## Sr2Sb2O7 in Imma, -2.4% biaxial strain in the (001) plane
DFT-PBEsol results
remark: without LO-TO splitting
highest zone-center phonon frequency: 799 cm-1

## 1T-MnSe₂
rVV10 results
remark: without LO-TO splitting
highest zone-center phonon frequency: 270 cm-1

## B2 RhY in Pm-3m
PET-OMAD-S (machine-learned potential) results
remark: without LO-TO splitting
highest zone-center phonon frequency: 148 cm-1

## hexagonal diamond Si, -2% biaxial strain in the (11-20) plane
DFT (r2SCAN) results
remark: without LO-TO splitting
highest zone-center phonon frequency: 533 cm-1
measured: unstrained Si (4-layer polytype, P63/mmc): highest zone-centre phonon 516 cm⁻¹ (powder, Raman at room temperature)